Calculated properties

* Mo₂P₃ (P6₃/mmc): a learned potential, at 300 K with vibrations, on a structure that the potential relaxed and DFT didn't vibrationally corrected equilibrium volume at room temperature (machine learning interatomic potential) 15.45 A^3/atom
* BaAu₄As₁₂ (Im3̄): a learned potential, at 300 K with vibrations, on a structure that the potential relaxed and DFT didn't vibrationally corrected equilibrium volume at room temperature (machine learning interatomic potential) 21.51 A^3/atom
* HoIn₉ (Cmmm): a learned potential, at 300 K with vibrations, on a structure that the potential relaxed and DFT didn't vibrationally corrected equilibrium volume at room temperature (machine learning interatomic potential) 25.39 A^3/atom
* CsKTl₂Pb₂ (P4mm): a learned potential, at 300 K with vibrations, on a structure that the potential relaxed and DFT didn't vibrationally corrected equilibrium volume at room temperature (machine learning interatomic potential) 38.25 A^3/atom
* skutterudite BaPt₄Ge₁₂: a learned potential, at 300 K with vibrations, on a structure that the potential relaxed and DFT didn't vibrationally corrected equilibrium volume at room temperature (machine learning interatomic potential) 19.27 A^3/atom
* Ti₅Si₃C (P6₃/mcm): a learned potential, at 300 K with vibrations, on a structure that the potential relaxed and DFT didn't vibrationally corrected equilibrium volume at room temperature (machine learning interatomic potential) 13.83 A^3/atom
* Tb₂RhSi₃ (Fmmm): a learned potential, at 300 K with vibrations, on a structure that the potential relaxed and DFT didn't vibrationally corrected equilibrium volume at room temperature (machine learning interatomic potential) 19.12 A^3/atom
* KNaTe (Pnma): a learned potential, at 300 K with vibrations, on a structure that the potential relaxed and DFT didn't vibrationally corrected equilibrium volume at room temperature (machine learning interatomic potential) 33.83 A^3/atom [measured: volume 33.78 Å³/atom (diffraction)]
* Sc₂Nb₃Sn₃B (P6₃/mcm): a learned potential, at 300 K with vibrations, on a structure that the potential relaxed and DFT didn't vibrationally corrected equilibrium volume at room temperature (machine learning interatomic potential) 18.33 A^3/atom
* YCoB₄ (Pbam): a learned potential, at 300 K with vibrations, on a structure that the potential relaxed and DFT didn't vibrationally corrected equilibrium volume at room temperature (machine learning interatomic potential) 9.51 A^3/atom
* Zr₅Sn₃Si (P6₃/mcm): a learned potential, at 300 K with vibrations, on a structure that the potential relaxed and DFT didn't vibrationally corrected equilibrium volume at room temperature (machine learning interatomic potential) 20.91 A^3/atom
* β-MnO₂: a learned potential, at 300 K with vibrations, on a structure that the potential relaxed and DFT didn't vibrationally corrected equilibrium volume at room temperature (machine learning interatomic potential) 9.27 A^3/atom [measured: volume 9.30 Å³/atom (diffraction)]